Q: What does PBEsol give for tetragonal Ba2Zn2OSe2F2 (No. 139)?
A: The ε(0) is 24.

Task: estimate the PBEsol result for tetragonal HfZr3Pd6Ag2 (No. 107).
Answer: ΔEf -0.7 eV/atom

Task: estimate the PBEsol result for YZrNi4Ga2 (P-6m2).
Answer: V/N 15 Å³/atom

Experimentally, unstrained WC (P-6m2) has a volume of 10.38 Å³/atom (diffraction).
Q: What does optPBE-vdW give for delta-WC (+2.4% uniaxial strain along [0001])?
A: The V/N is 11 Å³/atom.